Calculated properties

## YAl3O6 in R3, No. 146
SevenNet-l3i5+D3(BJ) (machine-learned potential) results
heat of formation: -3.16 eV per atom

## Cd4SSeTe2 in R3m
Stillinger-Weber (force field) results
bulk elastic modulus: 48 GPa

## monoclinic Ga2Se3, (100) in-plane biaxial strain of -1.5%
PET-MAD-S 1.6 (machine-learned potential) results
mean atomic volume: 24.6 Å³ per atom
experiment: unstrained Ga2Se3 (Cc): volume 24.56 Å³/atom (diffraction)

## CoNiSi2 in Pmm2, No. 25
GGA-PBE results
total magnetic moment per atom: 0.08 μB per atom

## B7N6As in I-4m2, No. 119
SevenNet-l3i5 (machine-learned potential) results
remark: doubtful: it relaxed to a cell whose proportions differ from the given one's by over 8%
mean atomic volume: 6.8 Å³ per atom

## FeAgGa2 in Amm2, No. 38
GGA-PBE results
DOS near E_F (about ±0.2 eV): 0.583 states/eV per atom
⟨v_F⟩: 3.492 10⁵ m/s
spin polarization near the Fermi level: -53.77 %
maximum spin magnetic moment on a single atom: 2.391 μB

## W3ReSe8 in P-6m2, No. 187
r²SCAN results
remark: doubtful: it includes the strain energy of another functional's geometry
heat of formation: -0.47 eV per atom

## BaCaTi2O6 in P4/mmm, No. 123, (001) plane strained biaxially by +1.5%, remaining dimensions unchanged
GGA-PBEsol results
remark: doubtful
reciprocal of the direction-averaged inverse hole effective mass: 1.218 m₀

## ordered InP0.6As0.4 in Cm, No. 8, -1% uniaxial strain parallel to [001]
GGA-PBE results
strain energy E_s: 0.774 meV/atom
uniaxial tensile stress (negative in compression): -0.902 GPa

## MoSSe in P-6m2, No. 187, shear strain of +3.6% between the [1-100] and [11-20] directions
HSE06@PBE results
calculated VBM–CBM gap: 1.20 eV
experiment: MoSSe (P3m1): band gap 1.96 eV (film, 1 layer, 13 K, scanning tunnelling spectroscopy)

## Pb2ZnBr6 in I4/mmm, No. 139
DFT-LDA results
calculated VBM–CBM gap: 1.00 eV

## ordered Cd0.2Zn0.8Se in I-4m2, No. 119, (001) in-plane biaxial strain of +1.2%
GGA-PBE results
unit-cell parameter a: 4.161 angstrom
c-axis lattice parameter: 28.87 angstrom
calculated density: 5.108 g/cm^3
mean NN distance: 2.516 angstrom
d_min(Cd–first shell): 2.664 angstrom
d_max from Cd to its first coordination shell: 2.664 angstrom

## ScNbO4 in P-4m2, No. 115
LAK results
mean atomic volume: 11.0 Å³ per atom

## MgZnHgTe3 in C2221, No. 20
GGA-PBEsol results
mean atomic volume: 31.8 Å³ per atom

## B20 OsSi
r²SCAN results
heat of formation: -0.38 eV per atom
experiment: formation enthalpy -65.2 kJ/mol (298 K)

## SnSi2Ge3 in Imm2, No. 44, -0.5% uniaxial strain parallel to [001]
r²SCAN results
d_max from Sn to its first coordination shell: 2.642 angstrom
⟨ε_⊥⟩: 0.136 %

## LuNbO4 in P-4m2, No. 115
GW (G0W0@PBE) results
remark: doubtful: the step to a band edge, which was taken from another method's bands, may not hold here
calculated VBM–CBM gap: 1.14 eV

## ZrReS2Te2 in P-6m2
PBE+D3(BJ) results
total magnetic moment per atom: 0.02 μB per atom

## Sr4As2O in I4/mmm
PBE+D3(BJ) results
calculated smallest valence-to-conduction band gap at the same k-point: 1.275 eV

## Al8PAs7 in Pm
GFN1-xTB (tight binding) results
lowest zone-center optical phonon frequency (negative if imaginary): 41.20 cm^-1

## VW2MoS8 in P-6m2, No. 187
DFT-LDA results
calculated VBM–CBM gap: 0.00 eV

## Sn2RuTaO6 in Fm-3m
GGA-PBE results
total magnetic moment per atom: 0.07 μB per atom

## Cd4SnSe5 in I4/mmm
PET-OMat-S (machine-learned potential) results
bulk elastic modulus: 55 GPa

## ScMn2O4 in Imma, No. 74
r²SCAN results
total magnetic moment per atom: 0.00 μB per atom

## Ge3N4 in I-43d
HSE06@PBE results
calculated VBM–CBM gap: 3.35 eV

## 1T-CrS2
rVV10 results
total magnetic moment per atom: 0.69 μB per atom

## ordered Hf1.5Ti1.5N2 in R32, No. 155, external pressure of 16 GPa
vdW-DF-cx results
DOS near E_F (about ±0.2 eV): 0.380 states/eV per atom

## ordered Bi2S1.5Te1.5 in R3m, No. 160
MACE-MPA-0+D3(BJ) (machine-learned potential) results
remark: without LO-TO splitting
highest phonon wavenumber at q = 0 (without LO–TO splitting): 263 cm^-1

## TaNbVN3 in P3m1, No. 156
SevenNet-l3i5 (machine-learned potential) results
lowest zone-center optical phonon frequency (negative if imaginary): 57.83 cm^-1

## RuRhCo in Imm2, No. 44
PET-OMat-S (machine-learned potential) results
heat of formation: 0.10 eV per atom

## rutile SnO2
HSE results
calculated smallest valence-to-conduction band gap at the same k-point: 2.351 eV
experiment: band gap 3.54 eV (tetragonal, 300 K)

## Heusler MnRh2Ge
WC results
DOS near E_F (about ±0.2 eV): 0.499 states/eV per atom
⟨v_F⟩: 3.905 10⁵ m/s
spin polarization near the Fermi level: 12.58 %
maximum spin magnetic moment on a single atom: 3.613 μB